- monoclinic Li₂CuSbS₄ in Pc: r2SCAN meta-GGA optical transition energy (median) 5.136 eV
- orthorhombic HgBrI in Cmc2₁, at 2 GPa: DFT-LDA calculated lowest direct bandgap 1.731 eV; vs experiment: HgBrI (alloy, Cmc21) at ambient pressure: band gap 2.7 eV (approximate absorption edge from UV-vis diffuse reflectance)